Within DFT-r2SCAN, Al4 Gd1 Y1 (F4̄3m) (remark: without LO-TO splitting) is found to have a top zone-centre optical mode of 387 1/cm.

B8 Mg1 Ta3 (P6/mmm) was studied in DFT-PBEsol (remark: without LO-TO splitting), where its top zone-centre optical mode equals 836 1/cm.

galena (lead monosulfide) (Fm3̄m) (+1% strain applied along the [110] axis) was studied in MACE-MPA-0 (machine-learned potential) (remark: without LO-TO splitting), where its top zone-centre optical mode equals 28 1/cm. Measurements on unstrained PbS (Fm-3m) find a highest zone-centre phonon of 65 cm⁻¹ (at 300 K).

ordered SnS₀.₅SeTe₀.₅ (P3m1) was studied in DFT (LDA) (remark: doubtful: it relaxed to a cell whose proportions differ from the given one's by over 8%; without LO-TO splitting), where its top zone-centre optical mode equals 280 1/cm.

Within PET-OMat-S (machine-learned potential), InAl2PAs2 (I-4m2) (remark: without LO-TO splitting) is found to have a top zone-centre optical mode of 391 1/cm.

ordered In₀.₇₅Al₀.₂₅As (P3m1) was studied in DFT (LDA) (remark: without LO-TO splitting), where its top zone-centre optical mode equals 352 1/cm.

Ag3 Hf2 Ti1 Zr6 (Cmmm) (+3% isotropic strain within the (001) plane) was studied in SevenNet-l3i5 (machine-learned potential) (remark: without LO-TO splitting), where its top zone-centre optical mode equals 193 1/cm.

Within DFT-r2SCAN, Cu5 Ni1 Pt2 (I4/mmm) (-2% isotropic strain within the (100) plane) (remark: without LO-TO splitting) is found to have a top zone-centre optical mode of 278 1/cm.

Ba1 Lu4 O8 Pb1 (Amm2) (-1.5% isotropic strain within the (001) plane) was studied in DFT-r2SCAN (remark: without LO-TO splitting), where its top zone-centre optical mode equals 601 1/cm.

Within DFT (LDA), Cs2CdS2 (Ibam) (remark: without LO-TO splitting) is found to have a top zone-centre optical mode of 279 1/cm.

Within DFT-PBEsol, ordered Mg₀.₂₅Zn₀.₇₅O (R3̄m) (remark: without LO-TO splitting) is found to have a top zone-centre optical mode of 577 1/cm.

Within DFT-PBEsol, L12 Mn3Ge (Pm-3m) (-2.4% uniaxial strain along [001]) (remark: without LO-TO splitting) is found to have a top zone-centre optical mode of 309 1/cm.

Within DFT-PBEsol, Mg2CdSc6In3 (C2/m) (+2.4% biaxial strain in the (100) plane) (remark: without LO-TO splitting) is found to have a top zone-centre optical mode of 286 1/cm.

Bi2 Pd1 Pt2 (R3̄m) was studied in DFT-HSE06 (remark: without LO-TO splitting), where its top zone-centre optical mode equals 162 1/cm.

Co2P2O7 (C2/m) was studied in MACE-MPA-0 (machine-learned potential) (remark: without LO-TO splitting), where its top zone-centre optical mode equals 1012 1/cm.

AgCdBi (C2/m) was studied in DFT-HSE06 (remark: without LO-TO splitting), where its top zone-centre optical mode equals 132 1/cm.

ZrCu2Ga (Fm-3m) was studied in PET-OMAD-S (machine-learned potential) (remark: without LO-TO splitting), where its top zone-centre optical mode equals 211 1/cm.

Within PBEsol+D3, BaSrO4 (Cmmm) (remark: without LO-TO splitting) is found to have a top zone-centre optical mode of 924 1/cm.

MgGeP2O8 (C2/m) (-1% uniaxial strain along [001]) was studied in DFT-PBEsol (remark: without LO-TO splitting), where its top zone-centre optical mode equals 1223 1/cm.

LaY3Sb2Se2 (Pm) (-1.5% biaxial strain in the (100) plane, other dimensions held) was studied in DFT-r2SCAN (remark: without LO-TO splitting), where its top zone-centre optical mode equals 196 1/cm.

Within SevenNet-0 (machine-learned potential), Cu2HgSnSe2Te2 (Fmm2) (+1% uniaxial strain along [010]) (remark: without LO-TO splitting) is found to have a top zone-centre optical mode of 176 1/cm.

Na2 P1 Rb1 (Pmmn) was studied in PBEsol+D3(BJ) (remark: without LO-TO splitting), where its top zone-centre optical mode equals 250 1/cm.

Within DFT-r2SCAN, Bi1 In1 Sr1 (P3m1) (remark: without LO-TO splitting) is found to have a top zone-centre optical mode of 124 1/cm.

Within DFT (LDA), Al2 Mg1 Se4 (P4̄2m) (remark: without LO-TO splitting) is found to have a top zone-centre optical mode of 418 1/cm.